Simulation summary

Within MACE-MPA-0+D3(BJ) (machine-learned potential), Ti2CO2 [I-4m2] (remark: doubtful: it relaxed to a cell whose proportions differ from the given one's by over 8%) is found to have a cell volume per atom of 11.9 Å3/atom. FePtCo6 [P4/mmm] was studied in DFT-PBEsol, where its cell volume per atom equals 11.2 Å3/atom. GaAl2N3 [P3m1] was studied in DFT (LDA), where its cell volume per atom equals 10.5 Å3/atom. Within DFT-PBE, Na3Li3Sb2 [P3m1] is found to have a cell volume per atom of 24.9 Å3/atom. Within DFT-r2SCAN, KNaAl2Te4 [I422] ([001] axis strained uniaxially by +3%) is found to have a cell volume per atom of 31.8 Å3/atom. 2H-copper indium oxide was studied in PET-OMAD-S (machine-learned potential), where its cell volume per atom equals 13.7 Å3/atom. When CuInO2 (R-3m) is measured, the volume is 13.60 Å³/atom (diffraction). A15 Nb3Pt [Pm-3n] (pressure: 8 GPa) was studied in DFT-PBE, where its cell volume per atom equals 16.8 Å3/atom. Measurements on Nb3Pt (Pm-3n) at ambient pressure find a volume of 17.13 Å³/atom (diffraction). Ga4TeSe3 [P3m1] (-3% biaxial strain in the (0001) plane) was studied in PET-MAD-S 1.6+D3(BJ) (machine-learned potential), where its cell volume per atom equals 24.7 Å3/atom. Within rev-vdW-DF2, Ta3NbC4 [Cmmm] is found to have a cell volume per atom of 11.0 Å3/atom. Within DFT-PBE, WRuO4 [Cmmm] is found to have a cell volume per atom of 11.1 Å3/atom. HfTi6C7 [R-3m] (at 8 GPa) was studied in GFN1-xTB (tight binding), where its cell volume per atom equals 9.8 Å3/atom. Within GFN1-xTB (tight binding), SnSi3CGe3 [Cm] is found to have a cell volume per atom of 20.5 Å3/atom. Within DFT-PBE, V4C [Pm-3m] is found to have a cell volume per atom of 12.5 Å3/atom. Within PET-OMAD-S (machine-learned potential), Ge3Si3N8 [Cc] (biaxially strained by +1.2% in the (001) plane) is found to have a cell volume per atom of 11.6 Å3/atom. Within DFT-PBEsol, SiSn [Pm-3m] is found to have a cell volume per atom of 20.6 Å3/atom. Within PBE+D4, InBP2 [P-4m2] is found to have a cell volume per atom of 17.5 Å3/atom. Within PBEsol+D3(BJ), MgZnSe2 [R3m] (at 6 GPa) is found to have a cell volume per atom of 21.6 Å3/atom. Ga3AlO6 [R3] (biaxially strained by +1.5% in the (0001) plane) was studied in DFT-PBE, where its cell volume per atom equals 10.0 Å3/atom. GaAlO3 [Pmn21] (-1% biaxial strain in the (001) plane) was studied in MACE-MPA-0 (machine-learned potential), where its cell volume per atom equals 14.6 Å3/atom. Within PET-OMat-S (machine-learned potential), CsLiCu2I6 [I-4m2] (pressure: 1.5 GPa) is found to have a cell volume per atom of 34.4 Å3/atom. NiAs-type nickel(II) sulfide (biaxially strained by -1.2% in the (0001) plane) was studied in DFT-PBE, where its cell volume per atom equals 13.2 Å3/atom. In experiments on unstrained NiS (P63/mmc), the volume is 13.71 Å³/atom (300 K, diffraction). OsS2 [Pnnm] was studied in SevenNet-l3i5 (machine-learned potential), where its cell volume per atom equals 15.7 Å3/atom. When OsS2 (Pa-3) is measured, the volume is 14.79 Å³/atom (diffraction). Within DFT-PBE, LaNiHgSi [Cmmm] is found to have a cell volume per atom of 20.8 Å3/atom. CoNi2Ge6 [I4/mmm] was studied in DFT (LDA), where its cell volume per atom equals 14.5 Å3/atom.